Simulation summary

Q: What does r²SCAN+U give for RbCeNiF6 [P-31c]?
A: The formation energy is -3.33 eV/atom.

Q: What does r²SCAN+rVV10 give for Sb [Cmce]?
A: The absorption of a small sphere in water (400 to 700 nm) is 7.2 μm²/μm³ and the absorption of a small sphere in water (700 to 1350 nm) is 1.7 μm²/μm³.

Q: What does DFT (r2SCAN) give for FrGaGe [P-6m2]?
A: The formation energy is -0.20 eV/atom.

Task: estimate the DFT (r2SCAN) result for ScPd2Al2 [C2/m] (remark: metallic, and in good metals electrons carry most of the heat).
Answer: electronic thermal conductivity by Wiedemann Franz at 300 K (PBEsol) 19 W/(m K), bulk over shear modulus 2.08, longitudinal sound speed 5.54 km/s, transverse sound speed 3.00 km/s, mean sound speed 3.34 km/s, Debye temperature 389 K and minimum lattice thermal conductivity 0.98 W/(m K)

Task: estimate the r²SCAN+rVV10 result for Sr2Bi [I4/mmm].
Answer: volume 38.7 Å³/atom
In experiments on it, the volume is 36.98 Å³/atom (diffraction).

Task: estimate the DFT (r2SCAN) result for MgZrFe4 [F-43m].
Answer: mean Bader basin volume (Mg) 5.7 Å³, mean Bader basin volume (Zr) 15.3 Å³ and mean Bader basin volume (Fe) 16.4 Å³

Task: estimate the DFT (r2SCAN) result for Tl2MnCr2Se6 [C2/m].
Answer: net magnetic moment 0.82 μB/atom

Task: estimate the DFT (r2SCAN) result for Sc8Co2Bi [C2/m].
Answer: states at the Fermi level per eV per atom of its element (Sc 3d) 0.77, states at the Fermi level per eV per atom of its element (Co 3d) 0.38, states at the Fermi level per eV per atom of its element (Bi 6s) 0.022 and states at the Fermi level per eV per atom of its element (Bi 6p) 0.076

Q: What does r²SCAN+rVV10 give for BaHfSb2 [R-3m]?
A: The colour CIELAB (L*) is 66, the colour CIELAB (a*) is 9, the colour CIELAB (b*) is -2 and the colour CIELAB (C*) is 9.

Q: What does r²SCAN+rVV10 give for Ba2LaAl2Sb4 [C2/m]?
A: The field gradient Vzz (Ba) is 1.23 ×10²¹ V/m², the field gradient's asymmetry (Ba) is 0.24, the quadrupole coupling size (Ba) is 7.02 MHz, the highest NQR line (Ba) is 3.54 MHz, the field gradient Vzz (La) is 7.15 ×10²¹ V/m² and the field gradient's asymmetry (La) is 0.27.

Q: What does DFT (r2SCAN) give for ordered K1.5Li0.5CrO4 [P-3m1]?
A: The mean Bader charge (K) is 0.87 e, the mean Bader charge (Li) is 0.92 e, the mean Bader charge (Cr) is 2.16 e and the mean Bader charge (O) is -0.98 e.

Q: What does DFT (r2SCAN) give for Pt2AuGa [P4/mmm]?
A: The shear modulus is 70.2 GPa, the Young's modulus is 189 GPa, the Poisson ratio is 0.35, the density is 17.6 g/cm³, the hydrostatic bulk modulus is 207 GPa and the universal anisotropy index is 0.20.